With GGA-PBE, we obtain for the (110) surface of beta-HgS (space group F-43m) (12.5 Å film) (remark: doubtful: it includes the strain energy of another functional's geometry) a surface energy of 0.17 J m-2.

With PBE+D3(BJ), we obtain for a 2D form of PtTiSe$_{2}$Te$_{2}$ (space group P3m1) (1 layer) (remark: doubtful) a work function Φ of 4.94 eV.

With GGA-PBE, we obtain for the (111) face of Pt$_{3}$Gd (space group Pm$\bar{3}$m) (4.7 Å film) a magnetic moment of 1.76 μ_B/atom.

Calculations on the (0001) surface of alpha-quartz SiO2 (space group P3221) (5.5 Å film) with non-SCC DFTB (tight binding) yield a surface energy of 1.60 J m-2. Experiment gives SiO2 (quartz, P3121) a mean surface energy of 0.78 J/m² (powder).

With r²SCAN, we obtain for the (11$\bar{2}$0) face of InAlO$_{3}$ (space group R3c) (5.2 Å film) an electron affinity χ of 4.48 eV.

With GGA-PBE, we obtain for Ga5AlSiAs5 (space group R3) (far pair) an E$_{int}$ of the pair (< 0 for attraction) of 0.027 eV.

Calculations on Sn$_{2}$CuAu (space group R3) with TPSS (remark: doubtful: it includes the strain energy of another functional's geometry) yield a ΔE$_{f}$ of -0.10 eV/atom.

With GGA-PBEsol, we obtain for NiPt$_{2}$Pd$_{3}$Ge$_{3}$ (space group Pm) a calculated electronic band gap of 0.00 eV.

Calculations on the (100) surface of NiPtGeSi (space group Pmn21) (7.1 Å film) with GGA-PBE yield an average DOS within approximately ±0.2 eV of the Fermi level of 0.422 states/eV per atom.

With GGA-PBE, we obtain for Ga$_{2}$SbBi (space group R3m) a cell volume per atom of 31.6 A^3/atom.

Calculations on Ge7Si5 (space group P3m1) with GFN1-xTB (tight binding) yield an elastic stiffness constant C$_{33}$ of 146.5 GPa, an elastic stiffness constant C$_{44}$ of 29.14 GPa, a Poisson's ratio (Voigt–Reuss–Hill average) of 0.286 and a Vickers hardness H$_{V}$ from an empirical formula of 5.689 GPa.

Calculations on geikielite (TiMgO$_{3}$) with GW (G0W0@PBE) yield a calculated electronic band gap of 5.62 eV. When TiMgO3 (R-3) is measured, the band gap is 3.7 eV (geikielite).

With MACE-MPA-0 (machine-learned potential), we obtain for Cu substituting for Pd in PdCd3 (space group Pm-3m) (1 in 8) a substitution energy E$_{sub}$ of 1.17 eV.

With GGA-PBE, we obtain for ordered InP$_{0.5}$Sb$_{0.5}$ (space group P3m1) a cell volume per atom of 31.0 A^3/atom.

Calculations on WGe$_{2}$SiO$_{8}$ (space group Immm) with GGA-PBEsol yield an average DOS within approximately ±0.4 eV of the Fermi level of 0.237 states/eV per atom.

Calculations on the (001) surface of Mn2Fe3 (space group Fmmm) (9.9 Å film) with r²SCAN yield an average DOS within approximately ±0.2 eV of the Fermi level of 1.013 states/eV per atom, a spin polarisation near the Fermi level of 24.31 % and a largest on-site spin moment of 2.725 μ_B.

Calculations on a neutral Mg vacancy (site 2 of 3) in Mg3CdZn4O8 (space group Pm) (32-atom cell, from the pure elements) with r²SCAN (remark: doubtful: it includes the strain energy of another functional's geometry) yield a defect formation enthalpy ΔH$_{f}$ of 8.73 eV.

Calculations on sulfur substituting for selenium (S$_{Se}$) (next to 4 Zn) in Zn$_{3}$Cd$_{2}$Se$_{3}$Te$_{2}$ (space group Cm) (1 in 9) with MACE-MPA-0 (machine-learned potential) yield a substitution energy E$_{sub}$ of 0.08 eV.

With GGA-PBE, we obtain for the (100) face of Al$_{2}$Pt (space group I4/mcm) (9.1 Å film) a mean distance to the closest neighbouring atom of 2.575 angstrom, a distance between the top and bottom atomic planes of the slab of 7.622 angstrom and a separation of the closest pair of atoms of 2.548 angstrom.

Calculations on Al$_{2}$ScYO$_{6}$ (space group R3) with r²SCAN+rVV10 yield a B$_{0}$ of 196 GPa.

With LDA, we obtain for CrAgS$_{2}$ (space group R3m) a largest on-site spin moment of 3.110 μ_B. Experimentally, CrAgS2 (R3m) has an ordered moment of 2.66 μB (for Cr, at 1.5 K, by neutron diffraction, on a powder).

Calculations on antimony substituting for tellurium (Sb$_{Te}$) in ordered MgS$_{0.75}$Te$_{0.25}$ (space group P3m1) (1 in 4) with LDA (remark: doubtful: the moment doesn't fit the electron count, so bands are partly filled on this k-mesh) yield a calculated largest spacing between adjacent energy levels near the Fermi level of 0.427 eV and a calculated gap between the highest occupied and lowest unoccupied levels of 0.000 eV.

With LDA, we obtain for antimony substituting for lead (Sb$_{Pb}$) in Pb$_{2}$Ag$_{5}$O$_{6}$ (space group P$\bar{3}$1m) (1 in 4) (remark: doubtful: it includes the strain energy of another functional's geometry) a substitution energy E$_{sub}$ of -0.66 eV.

With SevenNet-l3i5 (machine-learned potential), we obtain for galena (PbS) (space group Fm$\bar{3}$m) a highest Γ-point phonon frequency of the simulation cell of 104.1 cm-1.